Calculated properties

Within hybrid DFT (HSE06), Li2Mn5As4 [I-42m] is found to have a theoretical least direct gap of 1.70 eV.

BeO2Yb [I-42d, #122] was studied in DFT (r2SCAN), where its net magnetic moment equals 0.00 μB/atom.

Within DFT-PBE, PbMgSiO4 [P1] is found to have a formation energy of -2.28 eV/atom.

cubic perovskite Br3KMg was studied in DFT (r2SCAN), where its density equals 3.37 g/cm³.

AsNaSeTe [Cc, #9] was studied in DFT (r2SCAN), where its density equals 4.31 g/cm³, its energy above competing phases equals -5 meV/atom and its cohesive energy equals 2.75 eV/atom.

Within DFT (r2SCAN), MnN5V4 [Cm, #8] is found to have a formation energy of -1.16 eV/atom.

Within DFT (r2SCAN), UN (uranium nitride) [R-3m, #166] is found to have a net magnetic moment of 0.00 μB/atom.

CdGa4Sb4Te [Imm2, #44] (start: HSE06) was studied in GW (G0W0@HSE06), where its theoretical band gap equals 0.99 eV. As measured, CdGa4Sb4Te (alloy, F-43m) has a band gap of 0.8 eV (300 K, handbook value).

Co2K2O5 [R32, #155] was studied in r2SCAN+U, where its density equals 2.73 g/cm³.

AsCuMg [Pnma, #62] was studied in hybrid DFT (HSE06), where its theoretical least direct gap equals 0.65 eV.

Within DFT (r2SCAN), LuCoNi2B2 [P6/mmm] is found to have a volume of 10.6 Å³/atom.

Na2CrMoS4 [P2/c] was studied in DFT (r2SCAN), where its net magnetic moment equals 0.00 μB/atom.

Within r2SCAN+rVV10, Cl2IO3Y3 [C2/m, #12] is found to have a volume of 20.8 Å³/atom.

Within DFT (r2SCAN), Au8CuMg [P4/m, #83] is found to have a volume of 16.9 Å³/atom.

Within r2SCAN+rVV10, Mn3O6Tl [Cm, #8] is found to have a largest atomic moment of 3.16 μB, a magnetisation of 0.00 T and a lead of parallel spins over the best other order of -43 meV per magnetic atom.

Within DFT (r2SCAN), Co2NaO6Sc [Pmc21, #26] is found to have a density of 5.06 g/cm³, an energy above competing phases of 148 meV/atom and a cohesive energy of 4.99 eV/atom.

Within DFT (r2SCAN), Hf3Ta2Ir3 [P4mm] is found to have a formation energy of -0.69 eV/atom.

Within r2SCAN+rVV10, NaVN2 [C2/c] is found to have a formation energy of -0.75 eV/atom.

Ba2FInO3 [P4/nmm, #129] was studied in r2SCAN+rVV10, where its formation energy equals -2.88 eV/atom.

Within DFT (r2SCAN), BLiO8W2 [P21, #4] is found to have a volume of 11.8 Å³/atom.

Within r2SCAN+rVV10, Al2Fe3Si3 [P-1, #2] is found to have a formation energy of -0.31 eV/atom.

Within hybrid DFT (HSE06), GeLiNdO4 [Pbcn, #60] (remark: 4f moments left out) is found to have a net magnetic moment of 0.00 μB/atom.

Within DFT (r2SCAN), Al2Cr3Fe3O12 [R3, #146] is found to have a formation energy of -2.33 eV/atom.

Within DFT (r2SCAN), LiRhZn2 [Fm-3m, #225] is found to have a bulk modulus of 117 GPa.